First-principles data

Task: estimate the r2SCAN meta-GGA result for orthorhombic Ba2SrTi3O9 (Amm2) ([100] axis strained uniaxially by -0.75%).
Answer: volume per atom 12.6 Å³ per atom

Task: estimate the PET-OMAD-S (machine-learned potential) result for trigonal Cd4HgS5 (P3m1) (P3m1 ordering, 10% unlike pairs).
Answer: volume per atom 24.9 Å³ per atom

Q: What does MEAM (force field) give for hcp Al (ε_biax = -1.6% in the (0001) plane)?
A: The volume per atom is 16.3 Å³ per atom.
Measurements on unstrained Al (Fm-3m) find a volume of 16.60 Å³/atom (diffraction).

Q: What does DFT (PBE) give for In2Al3NAs4 (R3m)?
A: The volume per atom is 23.2 Å³ per atom.

Q: What does DFT (PBE) give for orthorhombic CoNi3Si4 (Pmc21) (ε_biax = +1.6% in the (001) plane)?
A: The volume per atom is 12.3 Å³ per atom.

Q: What does DFT (PBEsol) give for wurtzite GaAs?
A: The volume per atom is 22.7 Å³ per atom.
Measurements on GaAs (F-43m) find a volume of 22.59 Å³/atom (diffraction).

Q: What does DFT (PBE) give for SiGe3N4O2 (P1) (-0.8% uniaxial strain along [010])?
A: The volume per atom is 13.6 Å³ per atom.

Q: What does r2SCAN meta-GGA give for tetragonal Sr2TiSnO6 (P4/mmm)?
A: The volume per atom is 12.7 Å³ per atom.